DFT (PBE) gives Ta substituting for Hf (site 3 of 3) in Hf5Zr2N7 (Immm) (10% Ta) a cell length a of 3.211 Å, a lattice constant b of 4.538 Å, a c-axis length of 22.54 Å, an average bond length at the dopant site (6 nearest neighbors) of 2.285 Å and a volume change per atom of -0.565 %.
DFT (PBEsol) gives tetragonal strontium yttrium cobalt oxide (SrYCoO4) (I4mm) a cell length a of 3.698 Å and a c-axis length of 11.87 Å.
Experiment gives WP (Pnma) a = 5.722, b = 3.243, c = 6.211 Å (MnP-type orthorhombic, 300 K, Pnma setting, powder X-ray diffraction, on the paper's own axes). DFT (PBE) gives MnP-type WP a cell length a of 5.755 Å, a lattice constant b of 3.270 Å and a c-axis length of 6.251 Å.
r2SCAN meta-GGA gives antimony incorporated on the phosphorus sublattice (Sb(P)) (site 2 of 2) in monoclinic GaAl5NP2As3 (Cm) (site fraction 1/6) a cell length a of 14.22 Å, a lattice constant b of 3.873 Å, a c-axis length of 9.163 Å, an average bond length at the dopant site (4 nearest neighbors) of 2.549 Å and a volume change per atom of 2.269 %.
As measured, Nb2CAs (P63/mmc) has a = 3.322, c = 11.911 Å (293 K, powder XRD). r2SCAN meta-GGA predicts that Nb2CAs MAX phase has a cell length a of 3.342 Å and a c-axis length of 11.88 Å.
Experimentally, SnSrO3 (perovskite, Pnma) has a density of 6.434 g/cm³ (from unit-cell volume). DFT (PBE) gives cubic SnSrO3 (Pm-3m) a cell length a of 4.102 Å, a density ρ of 6.119 g cm⁻³, a nearest-neighbor distance averaged over all atoms of 2.221 Å and a mean interatomic distance between strontium and its 12 nearest neighbouring atoms of 2.901 Å.
r²SCAN+D3(BJ) predicts that monoclinic W2SSe2Te (Cm) has a cell length a of 13.50 Å, a lattice constant b of 3.325 Å, a c-axis length of 5.753 Å, a density ρ of 8.932 g cm⁻³, a nearest-neighbor distance averaged over all atoms of 2.501 Å and an interaxial angle β in the conventional cell of 99.27 deg.
DFT (PBEsol) predicts that silicon incorporated on the nitrogen sublattice (Si(N)) (site 6 of 6) in trigonal gallium aluminum nitride (Ga5AlN6) (P3m1) (with 5.56% silicon) has a cell length a of 3.203 Å, a c-axis length of 15.79 Å, an average bond length at the dopant site (4 nearest neighbors) of 2.259 Å and a volume change per atom of 4.253 %.
DFT (PBEsol) gives lead incorporated on the bismuth sublattice (Pb(Bi)) in rhombohedral lithium bismuth sulfide (Li3BiS3) (R3c) (with 25% lead) a cell length a of 10.78 Å, a c-axis length of 7.968 Å, an average bond length at the dopant site (3 nearest neighbors) of 2.626 Å and a volume change per atom of 0.063 %.
DFT (PBE) predicts that rhombohedral ordered In0.5Al0.5Sb (R3m) has a cell length a of 4.545 Å and a c-axis length of 22.28 Å.
DFT (PBE) predicts that tellurium incorporated on the chlorine sublattice (Te(Cl)) in hexagonal lithium chloride (LiCl) (P6_3mc) (site fraction 1/24) has a cell length a of 3.949 Å, a c-axis length of 6.375 Å, an average bond length at the dopant site (4 nearest neighbors) of 2.769 Å and a volume change per atom of 2.211 %.
DFT (PBEsol) predicts that rhombohedral ordered Hf0.2Zr0.8Se2 (R-3m) has a cell length a of 4.950 Å and a c-axis length of 44.91 Å.